Computed values

* KLaTi2O6 (Pmm2), +1.8% shear strain between [001] and [010]: PBEsol (remark: doubtful) harmonic mean of the directional hole effective masses 1.418 m0
* anti-CdCl2-type dicesium oxide: PBEsol (remark: without LO-TO splitting) maximum zone-center phonon frequency (no LO-TO splitting) 287 cm-1
* HfWO5 (Cc): vdW-DF formation energy from the elements -2.89 eV/atom
* sodium lanthanum oxide (R-3m): PBEsol electron effective mass 0.45 m0
* MnFeGa4O8 (F-43m), -3.6% uniaxial strain parallel to [110]: r²SCAN (remark: not the ground state) cell volume per atom 10.7 Å3/atom
* NbAg (R-3m): PBE (remark: doubtful: it includes the strain energy of another functional's geometry) total energy with respect to the Pmma structure 7.71 meV/atom
* open-framework Si (Si24) (Cmcm), at 2 GPa: GFN1-xTB (tight binding) harmonic mean of the directional hole effective masses 0.447 m0 [expt.: Si (Fd-3m) at ambient pressure: hole mass = 0.56 m_e (averaged mass)]
* Ni2RhAl3 (P4/mmm), cell parameters taken from Ir2RhAl3: PBE average nearest-neighbour interatomic distance 2.598 Å, average distance from the Ni site to its 8 nearest neighbors 2.587 Å
* ordered NbSe0.5Te1.5 (P3m1): rev-vdW-DF2 average DOS within approximately ±0.2 eV of the Fermi level 1.052 states/eV per atom, Voigt–Reuss–Hill shear modulus 15.69 GPa, VRH Young's modulus 41.41 GPa, elastic tensor component C11 104.1 GPa, elastic tensor component C12 36.06 GPa, elastic tensor component C13 12.26 GPa
* lithium monoarsenide (P4/mmm): vdW-DF bulk elastic modulus 49 GPa
* Sb2AsPO10 (C2), -1.5% uniaxial strain parallel to [001]: HSE06@PBE theoretical E_g 3.97 eV
* Eu4Au7Sn9 (P-4m2): PBE+U cell volume per atom 26.3 Å3/atom
* Zr2AlC MAX phase (P63/mmc): r²SCAN lattice parameter a 3.319 Å, c-axis lattice parameter 14.59 Å, crystallographic density D_x 5.285 g/cm^3, average nearest-neighbour interatomic distance 2.486 Å [expt.: a = 3.324, c = 14.571 Å (polycrystal, XRD), density = 5.3 g/cm³ (theoretical density from lattice parameters)]
* ordered In0.75Ga0.25P (P3m1), +2% uniaxial strain parallel to [1-100]: r²SCAN strain averaged over the two transverse directions -0.500 %
* ordered Sn1.5Ge0.5C (P3m1), 6 GPa: PBEsol theoretical E_g 0.00 eV
* Ga5InN6 (P3m1), -1% isotropic strain within the (0001) plane: HSE06@PBE theoretical E_g 1.92 eV
* AlB5P6 (Amm2): GFN1-xTB (tight binding) lowest zone-center optical phonon frequency (negative if imaginary) -289.9 cm-1
* ordered Ge2.5Si0.5N4 (I-4), (001) in-plane biaxial strain of +2.4%, no out-of-plane cell relaxation: LDA (remark: doubtful) harmonic mean of the directional hole effective masses 1.500 m0
* Pb2NiWO6 (Fm-3m), -1% uniaxial strain along [001]: r²SCAN cell volume per atom 12.5 Å3/atom
* L11 NiCu (R-3m): PBE (remark: doubtful) average DOS within approximately ±0.2 eV of the Fermi level 0.839 states/eV per atom, spin polarisation in the vicinity of the Fermi level -29.65 %, maximum site-projected spin moment 0.234 μB
* CaMn2O4 (I41/a): r²SCAN (remark: not the ground state) formation energy from the elements -2.46 eV/atom
* BeCdSi2P4 (I-4), 4 GPa: PBE volume change -4.291 %
* ordered HgS0.5Te0.5 (R-3m): MACE-MPA-0 (machine-learned potential) total energy with respect to the Pmmn structure 12.00 meV/atom
* RbAu3S2 (C2/m): HSE06@PBE theoretical E_g^dir 2.284 eV